Simulation summary

1. LaNbO4 (lanthanum niobate) in P2_1, no. 4: RS-DDH computed largest energy gap near the Fermi level 4.899 eV, computed ε(lowest unoccupied) − ε(highest occupied) 4.899 eV [measured: LaNbO4 (monoclinic fergusonite, C2/c): band gap 4.35 eV (powder, UV-vis diffuse reflectance)]
2. (100) CaBaSb surface in P4/nmm, no. 129, 9.9 Å thin film: GGA-PBEsol surface energy γ 0.49 J/m2
3. Pt3VS2Se6, Bi_S (next to 3 Pt) in a sheet, substituted fraction x = 1/6: r²SCAN substitution energy E_sub 0.99 eV
4. Bi2Se3O10 in C2/c, no. 15, As_Se (3-fold site), substituted fraction x = 1/6: r2SCAN+D3(BJ)-ATM net magnetic moment of the simulation cell (spin only) 1 μ_B, maximum site-projected spin moment 0.166 μ_B